Calculated properties

crystal  symmetry  method  average volume per atom [A^3/atom]  observed
monoclinic Ca₂N₂I  #15  PET-OMat-S (machine-learned potential)  20  -
monoclinic SrBa₃N₂FBr  #6  DFT-r2SCAN  25  -
orthorhombic AlGa₂NiRu₂Ti₃  #38  DFT-r2SCAN  15  -
tetragonal Hg₂SeTe  #121  DFT-PBEsol  32  -
trigonal SiBiTe₃  #162  DFT (LDA)  32  -
AuAg4Zn4  I4/mmm  SevenNet-0 (machine-learned potential)  17  -
Ge3C  Imm2  DFT-PBEsol  17  -
Sc2Zn2Sn  P4/mbm  PET-MAD-S 1.6 (machine-learned potential)  20  -
monoclinic Ti₃SrO₇  #11  DFT-r2SCAN  12  -
rhombohedral CuPd  #166  DFT-PBEsol  13  CuPd (Pm-3m): volume = 13.34 Å³/atom (diffraction)
monoclinic BaSiGe  #13  PET-OMat-S (machine-learned potential)  27  -
orthorhombic Al₂InP₂Sb  #44  DFT-PBEsol  25  -
orthorhombic GaTiZr₂C  #63  r²SCAN+D3(BJ)-ATM  17  -
Sc4IrCu2Al  R-3m  DFT-r2SCAN  18  -
monoclinic MoCa₂O₅  #5  DFT-r2SCAN  15  -
hexagonal Rh₂Mg  #194  r²SCAN+rVV10  16  -